Computed values

DFT-HSE06 predicts that a substitutional manganese impurity at the copper site ($\mathrm{Mn_{Cu}}$) in triclinic copper tungstate [P$\bar{1}$] (1 out of 4) (remark: not the ground state; doubtful) has a calculated maximum bandgap in the neighbourhood of the Fermi energy of 0.861 eV. Measurements on undoped CuWO4 (triclinic, wolframite-related, P-1) find a band gap of 2.3 eV (300 K, optical absorption).